Simulation summary

As measured, AuAl2 (Fm-3m) has a volume of 18.00 Å³/atom (diffraction). Calculations on purple plague (AuAl2) with optB88-vdW yield an atomic volume of 18 Å^3/atom.
With LDA, we obtain for CaAgZnSi2 (#119) (+3% biaxial strain in the (001) plane) (remark: without LO-TO splitting) an ω_max(Γ) of 466 1/cm.
With r²SCAN+rVV10, we obtain for ZrMoSe3Te (P3m1) (remark: without LO-TO splitting) an ω_max(Γ) of 327 1/cm.
Experimentally, AgAlO2 (P63/mmc) has a volume of 11.09 Å³/atom (diffraction). With PBEsol, we obtain for silver aluminate (#122) an atomic volume of 13 Å^3/atom.
Calculations on CsSnTeS2 (#1) with r2SCAN yield an atomic volume of 37 Å^3/atom.
Calculations on InAl5P3Sb3 (#156) with PBEsol yield a ΔHf of -0.2 eV atom⁻¹.
With r2SCAN, we obtain for RuIrGeSi (#99) a density of states N(E) averaged over approximately EF ± 0.2 eV of 0.420 states/eV per atom, an average band velocity magnitude at EF of 5.450 10⁵ m/s, a Drude plasma energy ħω_p averaged over directions of 5.922 eV, a Drude plasma frequency for light polarized in the basal plane of 6.125 eV, a Drude plasma energy ħω_p along the c axis of 5.494 eV and a directionally averaged resistivity–mean free path product of 10.34 10⁻¹⁶ Ω m².
Calculations on NaCaLaBr6 (#143) with PBEsol+D3 yield a computed direct band gap of 3.177 eV.
Calculations on Cu2In4SbPTe4 (C222) with r2SCAN (remark: doubtful: the gap is so narrow that the bands may be inverted) yield a hole conductivity effective mass (directional harmonic mean) of 0.089 m₀.
With rVV10, we obtain for Sn2ScSbS5 (#160) an atomic volume of 25 Å^3/atom.
Calculations on KAuC2 (#131) (+1.2% biaxial strain in the (001) plane) with PBEsol yield a ΔE vs. the undeformed cell of 4.943 meV per atom and a mean in-plane stress (negative in compression) of 2.638 GPa.
With HSE06, we obtain for NaAlAsH (#186) (at 12 GPa) (remark: without LO-TO splitting) an ω_max(Γ) of 1842 1/cm.
With HISS, we obtain for La3As2Te (#71) a computed E_gap of 0.0 eV.
With AM05+SOC, we obtain for Al2CoRh3Ni2 (#69) a net magnetization of 0.3 Bohr magnetons per atom.
With vdW-DF-C09, we obtain for TiIr5P (#123) (on the lattice of TiPt5P) a density of states N(E) averaged over approximately EF ± 0.2 eV of 0.577 states/eV per atom.
With PET-OMAD-S (machine-learned potential), we obtain for Cu2ZnHfSe4 (#82) (remark: without LO-TO splitting) an ω_max(Γ) of 235 1/cm.
Calculations on HgBe3Se3Te (P3m1) with HSE06 yield an atomic volume of 22 Å^3/atom.
Calculations on HfTaWMo (#35) with SG4 yield a density of states N(E) averaged over approximately EF ± 0.2 eV of 0.994 states/eV per atom, an average band velocity magnitude at EF of 4.377 10⁵ m/s, a Drude plasma energy ħω_p averaged over directions of 6.761 eV and a directionally averaged resistivity–mean free path product of 6.653 10⁻¹⁶ Ω m².
Calculations on B2NP (#115) with PET-OMat-S (machine-learned potential) yield a C44 of 226.6 GPa, a Poisson's ratio (Hill) of 0.164, a hardness (Vickers, empirical estimate) of 29.50 GPa, a longitudinal sound speed in the polycrystalline material of 12.41 km s⁻¹, an aggregate shear-wave velocity VS of 7.874 km s⁻¹ and a Debye temperature from elastic constants of 1250 K.
With PBEsol, we obtain for aluminum arsenate (#216) a total (electronic + ionic) dielectric constant of 4.
With PBEsol+DMFT, we obtain for TiCoPtAl (I-4m2) a computed E_gap of 0.0 eV.
Calculations on TiTaCo2Si2 (#38) (-3.6% biaxial strain in the (010) plane, other dimensions held) with MS1 yield a density of states N(E) averaged over approximately EF ± 0.2 eV of 0.642 states/eV per atom, a ΔE vs. the undeformed cell of 47.65 meV per atom and a mean in-plane stress (negative in compression) of -17.41 GPa.
Calculations on Co3NiAl4 (Im-3m) with HSEsol yield a computed E_gap of 0.0 eV.
Measurements on unstrained SiO2 (α-quartz, P3121) find a band gap of 8.9 eV. Calculations on beta-cristobalite silica (#122) (+2% uniaxial strain along [110], other dimensions held) with HSE06 yield a computed E_gap of 7.6 eV.
Calculations on KInS (#11) (+1% biaxial strain in the (001) plane) with OFR2 yield an atomic volume of 29 Å^3/atom.
With r²SCAN+SOC, we obtain for ScInZr2N4 (#65) an atomic volume of 12 Å^3/atom.
Calculations on CaZn3O4 (P-4m2) with PBEsol yield a lowest zone-center optical phonon frequency (negative if imaginary) of 80.32 1/cm.
Calculations on KLi2As (#59) with PBEsol yield an atomic volume of 23 Å^3/atom.
With r2SCAN, we obtain for VPd2Pt (P4/mmm) (-1.6% biaxial strain in the (100) plane) a lowest zone-center optical phonon frequency (negative if imaginary) of 117.4 1/cm.
With MS0, we obtain for In4GaN2Sb3 (#160) (remark: doubtful) a density of states N(E) averaged over approximately EF ± 0.2 eV of 0.197 states/eV per atom.
With r2SCAN, we obtain for BiGaF6 (#148) a lowest zone-center optical phonon frequency (negative if imaginary) of 107.8 1/cm, an average electronic part of the relative permittivity of 2.558, a mean long-wavelength refractive index of 1.599 and a birefringence (ne − no) of 0.019.
Calculations on CsAgAsCl6 (#5) with PBEsol yield an incompressibility of 12 GPa.